DFT results

We ran WC on tetrataenite (FeNi) and found that its net magnetic moment is 1.56 μB per atom. When Fe0.5Ni0.5 (alloy, Fm-3m) is measured, the saturation moment per atom is 1.69 μB (experimental value quoted from Swartzendruber et al.).
We ran MACE-MPA-0 (machine-learned potential) on Ag8Cs2Te3Se3 (space group #25) and found that its volume is 28.4 Å³ per atom.
We ran DFT (PBE) on PbZrS3 (space group Pnma) (-2.4% biaxial strain in the (010) plane) and found that its longest distance from S to its first shell of neighbours is 2.925 Å and its strain normal to the (010) plane is 0.793 %.
We ran PBE+D3 on GeSi3O8 (space group #150) and found that its calculated band gap is 3.92 eV.
When Pt3TiSe8 (space group #12) (ε_biax = +2.4% in the (100) plane, all other strains zero) is calculated with r²SCAN+D3(BJ), the density of states within about 0.4 eV of the Fermi level is 0.263 states/eV per atom, the energy relative to the unstrained cell is 13.73 meV/atom and the mean in-plane stress, positive in tension is 4.138 GPa.
We ran DFT (PBEsol) on B5Sb3As2 (space group Imm2) and found that its formation energy is 0.25 eV per atom.
When MgCdAs2O7 (space group C2) is calculated with PBE+D3, the volume is 13.3 Å³ per atom.
We ran DFT (PBE) on TaVC (space group P3m1) and found that its formation energy is -0.53 eV per atom.
We ran DFT (r2SCAN) on B2 MgLa (space group #221) and found that its density of states within about 0.2 eV of the Fermi level is 1.017 states/eV per atom and its mean Fermi velocity is 3.472 10⁵ m/s.
We ran DFT (PBE) on TiSi2O6 (space group #21) (P = 2 GPa) and found that its volume is 15.6 Å³ per atom.
We ran Stillinger-Weber (force field) on a sheet of MoTe2 (molybdenum ditelluride) (ε_biax = -1% in plane) (remark: without LO-TO splitting) and found that its highest zone-center phonon frequency is 330 cm⁻¹.
When TiNi4SiO8 (space group #216) is calculated with MACE-MPA-0 (machine-learned potential), the longitudinal speed of sound in a polycrystal is 7.304 km/s, the transverse speed of sound in a polycrystal is 3.828 km/s and the elastic Debye temperature is 589.1 K.